First-principles data

Formula	Space group	Method	Volume [Å³ per atom]	experiment
BiSbSeBr	R-3m	r2SCAN+rVV10	32	-
ReP3	Pnma	r2SCAN	16	-
Ir2CoNb	Cmcm	r2SCAN	14	-
Zn2NiSr	Cmcm	r2SCAN	20	-
Ga12NiHo4	Im-3m	r2SCAN	18	-
CH8N4O4S	P-1	r2SCAN+rVV10	8	-
SnMg2S4	P4_122	r2SCAN	22	-
Mg6AgIn3	P21/m	r2SCAN	22	-
arsenic(II) sulfide	C2/m	r2SCAN+rVV10	24	AsS (P21/c): volume = 24.98 Å³/atom (diffraction)
PuCdBaO5	C2/c	r2SCAN	18	-
BiTlRa	P3m1	r2SCAN+rVV10	40	-
Ti3Ni4In	P4/mmm	r2SCAN	14	-
Tl2PaW3O12	R-3m	r2SCAN	16	-
In6Au12Ag	P-1	r2SCAN	20	-
Bi2AuPt	P-3m1	r2SCAN+rVV10	24	-
Pt7Li	Fm-3m	r2SCAN	15	volume = 14.41 Å³/atom (diffraction)
Pd4BaAs2	Cmmm	r2SCAN	20	-
AlCaFrF6	Imma	r2SCAN	17	-
Ta11O2	P1	r2SCAN	16	-
C7H5NO4	P-1	r2SCAN+rVV10	10	volume = 9.92 Å³/atom (20 K, diffraction)
TaMnSe4	P2/m	r2SCAN+rVV10	23	-
Ru2CaGe2B	P4/mmm	r2SCAN	16	-
ZnPdMg	Cmcm	r2SCAN	15	-
Sc3PtSn3	C2/m	r2SCAN	22	-
TcSrTeO6	P312	r2SCAN	14	-
CoTi2Si2	P4/mbm	r2SCAN	14	-
NaK4F5	R-3m	r2SCAN	17	-
Sn4Au4Sc3	Immm	r2SCAN	22	-
BaSi6	Cmcm	r2SCAN	20	volume = 19.84 Å³/atom (293 K, diffraction)
dicobalt trioxide	Pbcn	r2SCAN+U	8	-
MnBiRbSe3	P2_1/m	r2SCAN+rVV10	31	-
ZrIr2Ge	Cmcm	r2SCAN	16	-